BiSb3S2Te4 (Cm, #8), uniaxial strain ∥ [100]: +0.8%
functional: revPBE+D3(BJ)
computed lowest direct bandgap: 0.186 eV

MnCdC2O6 (R-3, #148), at the lattice parameters of MnFeC2O6
functional: PET-OMat-S (machine-learned potential)
bulk modulus B_0: 139 GPa

RbC8 (Fddd, #70), under 16 GPa pressure
functional: LAK
remark: doubtful
DOS within ~0.4 eV of E_F: 0.151 states/eV per atom

TiSi3O8 (R3m), -4.5% uniaxial strain along [1-100]
functional: PET-OMat-S (machine-learned potential)
strain-induced change in total energy: -7.668 meV atom⁻¹
uniaxial stress (+ tensile, − compressive): -1.275 GPa

ordered W0.5Mo0.5O3 (P2_1/m, #11)
functional: DFT (PBE)
computed lowest direct bandgap: 1.945 eV

PbZnTe2 (P63mc)
functional: rVV10
E_form: -0.31 eV atom⁻¹

NiS (Fm-3m, #225), uniaxial strain ∥ [111]: +4.5%
functional: DFT (PBE)
remark: doubtful
DOS within ~0.4 eV of E_F: 0.678 states/eV per atom

TaVS5 (Pm, #6)
functional: RPBE
DOS within ~0.2 eV of E_F: 0.454 states/eV per atom

TaN (P6_3/mmc, #194)
functional: DFT (PBE)
density: 15.08 g/cm3
⟨d_NN⟩: 2.217 Å
lattice constant a: 2.968 Å
c lattice constant: 5.631 Å
mean Ta-site bond distance (CN = 6): 2.217 Å
experimental value: a = 3.048, c = 4.918 Å (diffraction); TaN (ε, hexagonal, P-62m): density 14.3 g/cm³

ordered In0.5Ga0.5S0.5Se0.5, freestanding sheet
functional: PBEsol+D3(BJ)
remark: doubtful
VBM depth below vacuum: 5.71 eV

Sr6SnPbO2 (Fm-3m, #225)
functional: DFT (PBE)
bulk modulus B_0: 43 GPa

ScGa2BN4 (P3m1), on the lattice of ScAl2BN4
functional: hybrid DFT (HSE06)
computed lowest direct bandgap: 3.821 eV

AlTaO4 (I4_1md, #109)
functional: DFT (PBEsol)
remark: without LO-TO splitting
top zone-centre optical mode: 874 cm^-1

GeCSi2O8 (C2, #5)
functional: PW91
orientationally averaged effective hole mass (harmonic average): 2.422 m₀

Bi5Sb3 (R3m, #160), under 4.5 GPa pressure
functional: r2SCAN+rVV10
volume per atom: 30.9 Å3/atom

ordered SnS0.5Se1.5 (C2, #5)
functional: DFT (PBEsol)
computed band gap: 1.15 eV